Q: What does GFN1-xTB (tight binding) give for monoclinic Cu7Ga in #10 (remark: doubtful: it relaxed to a cell whose proportions differ from the given one's by over 8%)?
A: The frequency of the lowest Γ-point optical mode (negative values denote imaginary frequencies) is -40.22 cm-1.

Task: estimate the DFT (PBEsol) result for monoclinic HgSeSnTe in #6.
Answer: density 8.099 g/cc, avg. NN distance r_NN 2.886 Å, length of lattice vector a 4.154 Å, length of lattice vector b 4.148 Å, c-axis length 6.257 Å and β (conventional cell) 90.64 °

Q: What does PBE+rVV10L give for trigonal S5SeZn6 in #156?
A: The computed smallest direct gap is 1.426 eV.

Task: estimate the DFT (PBE) result for inverse perovskite AlCSc3.
Answer: formation enthalpy -0.63 eV atom⁻¹

Task: estimate the DFT (r2SCAN) result for orthorhombic Br3CsCu2 in #63 (+1% uniaxial strain along [010]).
Answer: direction-averaged hole mass m_h (harmonic mean) 2.105 m₀, E(ε) − E(0) 0.037 meV per atom and σ (uniaxial, tension positive) 0.104 GPa

Q: What does PET-OMat-S (machine-learned potential) give for rock-salt HfC in Fm-3m (-3% biaxial strain in the (001) plane)?
A: The V/N is 11.9 Å³/atom.

In the lab, unstrained BiS2Tl (R-3m) shows a volume of 26.59 Å³/atom (295 K, diffraction).
Q: What does PET-OMat-S (machine-learned potential) give for rhombohedral BiS2Tl in #166 (+1.5% biaxial strain in the (0001) plane)?
A: The V/N is 28.1 Å³/atom.

In experiments on unstrained Mg2O4Si (Pnma), the optical gap is 8.4 eV (optical absorption and reflectivity).
Task: estimate the HSE06@PBE result for α-Mg2O4Si (-0.75% uniaxial strain along [100]).
Answer: computed energy gap 6.74 eV

Task: estimate the DFT-LDA result for rock-salt GeC in Fm-3m.
Answer: formation enthalpy 1.19 eV atom⁻¹

Q: What does PET-MAD-S 1.6 (machine-learned potential) give for Sc in R-3m (+2% biaxial strain in the (0001) plane)?
A: The E(ε) − E(0) is 6.611 meV per atom and the average in-plane stress (tensile positive) is 1.997 GPa.

Task: estimate the MACE-MPA-0 (machine-learned potential) result for rhombohedral CdCo3Mg2O6 in #146 (remark: not the ground state).
Answer: Voigt–Reuss–Hill shear modulus 38.91 GPa, E_VRH 106.0 GPa, elastic tensor component C11 184.8 GPa, elastic tensor component C12 111.3 GPa, elastic tensor component C13 90.92 GPa and elastic tensor component C33 198.2 GPa

Task: estimate the PET-MAD-S 1.6 (machine-learned potential) result for tetragonal H8InLi3N4 in #82.
Answer: V/N 10.8 Å³/atom

Task: estimate the PW91 result for a 2D form of Br2Sn (remark: without LO-TO splitting).
Answer: highest-frequency Γ mode without LO–TO splitting 157 cm-1

Q: What does DFT (r2SCAN) give for orthorhombic GeNbSiTi in #25?
A: The largest Nb–ligand distance in the first coordination shell is 3.146 Å.

Q: What does SevenNet-0 (machine-learned potential) give for monoclinic ordered Sn0.6Si0.4 in #8 (-2% biaxial strain in the (001) plane)?
A: The V/N is 28.7 Å³/atom.

Experimentally, NiTe (P63/mmc) has a formation enthalpy of -8.52 kcal/mol (NiAs type, 298 K).
Q: What does DFT (r2SCAN) give for NiAs-type NiTe?
A: The formation enthalpy is -0.17 eV atom⁻¹.